Calculated properties

PET-MAD-S 1.6 (machine-learned potential) gives Na₃Ag₂Cl₅ (R3̄m, rhombohedral) a bulk modulus of 35 GPa. GGA-PBE gives Ag-site Cd (site 4 of 4) in Ag₆AlSn (Pmm2, orthorhombic) (site fraction 1/24) a lattice constant a of 4.755 Å, a lattice constant b of 6.067 Å, a lattice constant c of 5.116 Å, a mean distance from the doped site to its 12 nearest neighbours of 2.994 Å and a change in volume per atom of 0.847 %. r2SCAN+rVV10 gives a neutral F interstitial in GeSiO₄ (Cmmm, orthorhombic) (24-atom cell, chemical potentials of the pure elements) a formation energy of 3.8 eV. PET-OMat-S (machine-learned potential) gives Fe₂Co₅ (C2/m, monoclinic) a formation energy of 0.0 eV per atom. HSEsol predicts that a neutral vacancy on the S sublattice in CaSO₄ (Pmn2₁, orthorhombic) (24-atom simulation cell) has a computed gap between filled and empty levels of 3.174 eV, a net spin moment of the cell of 6 μB and a largest spin moment on one atom of 1.692 μB. Measurements on bulk Cu (Fm-3m) find a band gap of 0 eV (a metal, no gap). DFT-LDA predicts that the (111) surface plane of Cu (film thickness 16.5 Å) has a computed band gap of 0.0 eV. r²SCAN predicts that the (100) surface plane of Sc₂In₂AlN₅ (C2/m, monoclinic) (film thickness 18.3 Å) has a work function of 5.2 eV. HSE06@PBE predicts that an isolated sheet of H₄MgCdO₄ (C2/m, monoclinic) (2 monolayers) has a computed band gap of 4.1 eV. As measured, GaN (P63mc) has a band gap of 3.42 eV (wurtzite). PBE0@PBE gives GaN a computed smallest direct gap of 3.863 eV. PET-OMAD-S (machine-learned potential) predicts that the (010) surface plane of TiW₇ (Cmmm, orthorhombic) (film thickness 6.7 Å) has a surface energy of 3.3 J/m². DFT-LDA gives Pa₄S₇O (P4̄3m, cubic) a net magnetic moment of 0.2 μB per atom. HSE06@PBE gives the (112̄0) surface plane of CdZnS₂ (R3m, rhombohedral) (film thickness 4.0 Å) a computed band gap of 3.4 eV. GGA-PBEsol gives the (112̄0) surface plane of CuPt-ordered In₂SbAs (film thickness 6.7 Å) a surface energy of 0.5 J/m². GGA-PBEsol predicts that NiAs-type AlAs (P63/mmc) (remark: doubtful) has a density of states within about 0.4 eV of the Fermi level of 0.220 states/eV per atom. GGA-PBE predicts that Pb4Zr2HfTiO12 (Amm2) (remark: doubtful: it includes the strain energy of another functional's geometry) has a formation energy of -2.4 eV per atom. HSE03 predicts that the (110) surface plane of chalcopyrite CuGaTe₂ (I4̄2d, tetragonal) (film thickness 4.2 Å) has an ionization potential of 5.5 eV. r²SCAN predicts that Ti-site Zr in BaSrTi₂O₆ (Amm2, orthorhombic) (site fraction 1/6) has a substitution energy of -0.6 eV. PET-OMAD-S (machine-learned potential) gives B2 LiMg (Pm-3m) a shear modulus (Hill average) of 15.37 GPa, a Young's modulus (Hill average) of 38.32 GPa, a Poisson's ratio (Hill average) of 0.247, a longitudinal speed of sound in a polycrystal of 5.906 km/s, a transverse speed of sound in a polycrystal of 3.425 km/s and an elastic Debye temperature of 418.3 K. PET-OMat-S (machine-learned potential) predicts that a neutral In-on-Ga antisite (next to 1 As and 3 P) in InGaPAs (P3m1) (32-atom cell, from the pure elements) has a formation energy of 0.1 eV. PBE+D3(BJ) gives K₄Sb₃ (Cmcm, orthorhombic) a volume of 39 Å³ per atom. PET-OMAD-S (machine-learned potential) predicts that the (112̄0) surface plane of MgSnN₂ (P3m1, trigonal) (film thickness 3.4 Å) has a surface energy of 1.2 J/m². GGA-PBEsol gives SrMg₂N₂ (P3̄m1, trigonal) a computed smallest direct gap of 1.615 eV. WC gives Zn-site Cu (site 1 of 3) in CdZn₃O₄ (Pm, monoclinic) (site fraction 1/12) (remark: doubtful: it includes the strain energy of another functional's geometry) a substitution energy of 2.8 eV. PET-OMat-S (machine-learned potential) predicts that the (001) surface of PbSeO3 (P21/m) (12.8 Å film) has a surface energy of 0.1 J/m².